First-principles data

* Na₂PtPb (space group #194): GGA-PBEsol energy of formation -0.2 eV/atom
* K2CN2 (space group I4/mmm): r²SCAN+rVV10 volume 18 Å³/atom
* LiInH₄ (space group #82): r2SCAN meta-GGA volume 17 Å³/atom
* CsSnF3 (space group Cmcm): r²SCAN+rVV10 density 4.50 g/cm³, cohesive energy 4.11 eV/atom
* Ac2HfSe4S (space group Pbam): r²SCAN+rVV10 density 7.72 g/cm³, energy above competing phases 8 meV/atom, cohesive energy 5.66 eV/atom
* Y₃NF₆ (space group #227): HSE06 hybrid DFT calculated band gap 4.4 eV
* (SBr₃)(SO₃Cl) (space group #143): r²SCAN+D4 net moment 0.0 μB/atom
* cubic perovskite SrRuO₃: r2SCAN meta-GGA largest atomic moment 1.17 μB, magnetisation 0.40 T, size of the spin polarisation at Fermi level 66 %, lead of parallel spins over the best other order 18 meV per magnetic atom; vs lab value: SrRuO3 (orthorhombic, Pnma): saturation magnetisation 0.25 T (0 K); SrRuO3 (perovskite, Pnma): ordered moment 1.4 μB (for Ru, neutron diffraction)
* RbMnFeS₃ (space group #12): r²SCAN+rVV10 largest atomic moment 3.59 μB, magnetisation 0.00 T, lead of parallel spins over the best other order -513.3 meV per magnetic atom
* CuCrF₆ (space group #14): r²SCAN+U energy of formation -2.4 eV/atom
* Ge₃B₄O₈S₄ (space group #1): GGA-PBE volume 28 Å³/atom
* Tl₄SnTe₃ (space group #140): r²SCAN+rVV10 volume 32 Å³/atom; vs lab value: volume 31.84 Å³/atom (diffraction)